Simulation summary

RbY2InS4 (P-6m2, #187) by PBEsol+SOC => volume 25.4 Å³ per atom
LiCaAs (P4/nmm, #129) by PBEsol (remark: doubtful) => hole mass (harmonic mean over directions) 2.337 m_e
Ca2BN2H (R-3m) by LDA => volume 14.7 Å³ per atom [experiment: Ca2BN2H (Pnma): volume 14.04 Å³/atom (diffraction)]
ordered Mg0.25Cd0.75Se0.25Te0.75 (Pm, #6) by HSE06 => mean electron mass 0.13 electron masses
Ge2TeSe4S2 (C2), -3% uniaxial strain along [010], other dimensions held by LDA => density of states within about 0.2 eV of the Fermi level 0.211 states/eV per atom, energy relative to the unstrained cell 7.082 meV/atom, uniaxial stress, positive in tension -3.446 GPa
TaMo3 (P4/nmm, #129) by N12 => volume 15.9 Å³ per atom
Sr2MgBN3 (P4/mmm, #123) by r2SCAN => mean electron mass 0.21 electron masses
Cu3AuAg8 (C2/m, #12) by SOGGA => density of states within about 0.4 eV of the Fermi level 0.259 states/eV per atom